First-principles data

r2SCAN gives monoclinic Ga₂Se₅ (C2, no. 5) a volume per atom of 26.9 Å³/atom.
r2SCAN predicts that tetragonal Cd₄Te₂SeS (I4̄, no. 82) has a compression modulus of 47 GPa.
r2SCAN gives tetragonal K₂Na₄Be₂O₅ (P4₂/mnm, no. 136) a modulus of rigidity (G) of 20 GPa and an elastic modulus (E) of 53 GPa.
r2SCAN predicts that Mn2Co (I4/mmm) has a volume per atom of 12.6 Å³/atom.
r2SCAN gives tetragonal Ra₃In₂O₅F₂ (I4/mmm, no. 139) a volume per atom of 17.5 Å³/atom.
diffusion Monte Carlo on cohesion (with LDA's fixed nodes, against r2SCAN) gives tetragonal K₅Sc₃F₁₄ (P4/mnc, no. 128) a DMC correction to E_coh of -0.06 eV atom⁻¹.
r2SCAN+rVV10 gives rhombohedral HgAsP (R3m, no. 160) a formation energy per atom of 0.06 eV atom⁻¹.
r2SCAN gives tetragonal Mn₅B₃ (I4/mcm, no. 140) a total magnetic moment per atom of 1.08 μB per atom.
r2SCAN predicts that orthorhombic CaSc₂O₄ (Pnma, no. 62) has a total magnetic moment per atom of 0.00 μB per atom.
diffusion Monte Carlo on cohesion (with LDA's fixed nodes) predicts that monoclinic MgAl₄O₇ (C2/c, no. 15) has a DMC atomization energy per atom of 6.21 eV atom⁻¹.
r2SCAN with independent particles and G0W0's gap, at long wavelengths gives argutite (GeO₂) (gap: G0W0, wavelength: 589, thickness: 500) a n(0) (IPA) of 1.88 and a static birefringence Δn (IPA) of 0.074. In the lab, GeO2 (P42/mnm) shows a refractive index of 2.05 (tetragonal, rutile). In the lab, GeO2 (hexagonal, P3121) shows a size of the birefringence of 0.04.
r2SCAN predicts that the (110) surface of Sn5S6 (C2/m) has a γ_surf of 0.09 J m-2.
HSE06 predicts that orthorhombic CsRbSe₃ (Cmc2₁, no. 36) has a theoretical minimum direct energy gap of 1.80 eV and a theoretical E_g (with SOC) of 1.68 eV.
r2SCAN gives rhombohedral Li₈MnO₆ (R3̄, no. 148) a total magnetic moment per atom of 0.00 μB per atom.
r2SCAN predicts that the tetragonal MnGa₂(102) surface (P4/mmm, no. 123) has an E_vac − E_F of 4.46 eV.
r2SCAN gives quadruple perovskite YCu₃Cr₄O₁₂ a modulus of rigidity (G) of 127 GPa and an elastic modulus (E) of 322 GPa.
r2SCAN+rVV10 gives the sulvanite-type Cu₃VTe₄(311) surface (remark: may be polar) a γ_surf of 0.69 J m-2.
r2SCAN+U gives Zn2Fe3CrO8 (R-3m) a compression modulus of 188 GPa.
r2SCAN gives cubic GeSe a ρ_calc of 5.67 g/cc, a decomposition energy (negative if stable) of 100 meV/atom, a cohesive energy (E_coh) of 3.34 eV atom⁻¹ and an electronic DOS g(E_F) of 0.00 per eV per atom. In experiments on GeSe (Pnma), the cohesive energy is 642 kJ/mol (heats of formation). In experiments on GeSe (orthorhombic, Pnma), the density is 5.6 g/cm³ (298 K).
r2SCAN predicts that A15 Mo₃Si has a formation energy per atom of -0.33 eV atom⁻¹. Measurements on it find a formation enthalpy of -116.4 kJ/mol (cubic).
r2SCAN predicts that the tetragonal NbRh(100) surface (P4/mmm, no. 123) has a γ_surf of 2.60 J m-2.
r2SCAN+rVV10 gives the monoclinic C₆H₁₄N₄(011) surface (P2₁/c, no. 14) an E_vac − E_VBM of 4.99 eV.
evGW0 from r2SCAN gives tetragonal KAlTe₂ (I4/mcm, no. 140) a minimum vertical QP gap in eigenvalue-only self-consistent GW with fixed W (evGW0) of 3.37 eV.
r2SCAN+rVV10 gives vacancy-ordered double perovskite Cs₂SnI₆ a modulus of rigidity (G) of 7 GPa and an elastic modulus (E) of 19 GPa.
r2SCAN gives tetragonal LaPt₃Si (P4mm, no. 99) a volume per atom of 18.7 Å³/atom.
r2SCAN gives monoclinic LiBeH₃ (C2, no. 5) a first-stage gravimetric H₂ release capacity of 5.31 %.
r2SCAN gives ZrNb3In2C2 (P3m1) a ρ_calc of 7.91 g/cc, a decomposition energy (negative if stable) of 13 meV/atom, a cohesive energy (E_coh) of 6.22 eV atom⁻¹ and an electronic DOS g(E_F) of 0.33 per eV per atom.
AFQMC on cohesion (with the RPA's size correction) gives monoclinic LiBeN (P2₁/c, no. 14) an AFQMC atomization energy per atom of 4.327 eV atom⁻¹ and a correlation share of E_coh of 33 %.
a learned potential, quasi-harmonic to first order, on a structure that the potential relaxed and DFT didn't gives rhombohedral MgZnTi₂O₆ (R3, no. 146) an orientationally averaged coefficient of linear thermal expansion α at 300 K from a machine-learned interatomic potential of 8.3 ×10⁻⁶ K⁻¹, a mean linear thermal expansion coefficient from 300 to 1000 K predicted by a machine-learning potential of 10.0 ×10⁻⁶ K⁻¹, a MLIP-predicted mode-averaged Gruneisen parameter at T = 300 K of 1.51, a (∂P/∂T)_V at 300 K from a machine-learned interatomic potential of 4.53 MPa/K, a lattice thermal expansion coefficient (1/a)(da/dT) at 300 K with an ML potential of 6.9 ×10⁻⁶ K⁻¹ and a linear thermal expansion coefficient along the b axis at 300 K from a machine-learned potential of 6.9 ×10⁻⁶ K⁻¹.
r2SCAN+rVV10 gives cubic InBi (F4̄3m, no. 216) a volume per atom of 37.8 Å³/atom. Experimentally, InBi (P4/nmm) has a volume of 29.88 Å³/atom (diffraction).
r2SCAN+rVV10 predicts that monoclinic BaP₃ (C2/m, no. 12) has a ρ_calc of 3.89 g/cc, a decomposition energy (negative if stable) of -41 meV/atom and a cohesive energy (E_coh) of 4.07 eV atom⁻¹.
r2SCAN gives TaIr2Zn (I4/mmm) a volume per atom of 14.8 Å³/atom.